GaTl2YSe4 [P2/m, monoclinic] was studied in PET-OMat-S (machine-learned potential), where its frequency of the lowest Γ-point optical mode (negative values denote imaginary frequencies) equals -48.53 cm⁻¹.
Within DFT (PBEsol), hexagonal close-packed zirconium is found to have an atomic volume of 22.4 Å³ per atom. Measurements on it find a volume of 23.28 Å³/atom (diffraction).
Within DFT (PBEsol), Al2NiTi [Pmc21, orthorhombic] (biaxial ε∥ = +3%, (100) plane) is found to have an average DOS within approximately ±0.2 eV of the Fermi level of 0.821 states/eV per atom, an energy relative to the unstrained structure of 15.21 meV per atom and an average in-plane stress (tensile positive) of 5.860 GPa.
Ti3PtSi4 [Pm] (-1% uniaxial strain along [001]) was studied in DFT (PBEsol), where its a-axis lattice constant equals 4.938 Å, its unit cell dimension b equals 3.731 Å, its c-axis length equals 6.266 Å, its mass density equals 6.490 g/cm^3, its average nearest-neighbor distance equals 2.467 Å and its d_min(Ti–first shell) equals 2.494 Å.